Computed values

orthorhombic boron nitride [Fmm2] was studied in rev-vdW-DF2, where its calculated energy band gap equals 3.4 eV. As measured, BN (h-BN, P63/mmc) has a band gap of 6.1 eV.
trigonal Al2SSe2 [P3m1] (3 GPa) was studied in GW (G0W0@PBE), where its calculated energy band gap equals 1.1 eV.
monoclinic CaMnSSe [Cm] (uniaxial strain ∥ [100]: +1.6%) was studied in AM05, where its calculated energy band gap equals 0.5 eV.
Within PBEsol+D3(BJ), tetragonal InAl2N3 [I-4m2] is found to have a calculated energy band gap of 1.9 eV.
cubic lead hafnate [Pm-3m] was studied in HSE06@PBE, where its calculated energy band gap equals 3.5 eV. Experiment gives PbHfO3 (perovskite, Pbam) a band gap of 3.4 eV (optical measurement).
Within PBE+D3(BJ), orthorhombic ordered Si0.5Ge0.5ZrO4 [Pmm2] (0.5 GPa) is found to have a calculated energy band gap of 1.7 eV.
Within PBE, tetragonal Li2FeCoP2 [P-4m2] (-1% biaxial strain parallel to (001)) is found to have a calculated energy band gap of 0.0 eV.
alpha-cesium chloride [Pm-3m] (-1% biaxial strain parallel to (111)) was studied in revPBE+D3, where its calculated energy band gap equals 5.2 eV. As measured, unstrained CsCl (Pm-3m) has a band gap of 8.3 eV.
Within PBE, monoclinic ordered Cd0.5Zn0.5Se0.5Te0.5 [Pm] is found to have a calculated energy band gap of 0.6 eV.
InGaN2 [P-4m2] (-3% biaxial strain in the (001) plane) was studied in HSE06@PBE, where its calculated energy band gap equals 1.2 eV. In the lab, In0.5Ga0.5N (alloy, wurtzite, P63mc) shows a band gap of 1.75 eV (film, 295 K, optical absorption).
Within PBE0@PBE, hexagonal ordered W0.25Mo0.75Se2 [P-6m2] (+1% biaxial strain parallel to (0001)) is found to have a calculated energy band gap of 1.9 eV.
KAu3S2 [C2/m] (-0.75% biaxial strain in the (001) plane) was studied in HSE06@PBE, where its calculated energy band gap equals 2.1 eV.
SiO2 [P6222] (-3% uniaxial strain along [1-100]) was studied in HSE06@PBE, where its calculated energy band gap equals 7.4 eV. In experiments on unstrained SiO2 (phase not stated), the band gap is 9.0 eV (300 K).
Within PBEsol, Cu2InGaO4 [P-3m1] (+2.4% biaxial strain in the (0001) plane) is found to have a calculated energy band gap of 0.4 eV.
orthorhombic ordered PbS0.5Se0.5 [Pmm2] was studied in PBEsol, where its calculated energy band gap equals 0.4 eV. Experimentally, PbS0.5Se0.5 (alloy, Fm-3m) has a band gap of 0.33 eV (300 K).
Within LDA, InGaPSb [Pmm2] (on the lattice of InGaPAs) is found to have a calculated energy band gap of 0.0 eV.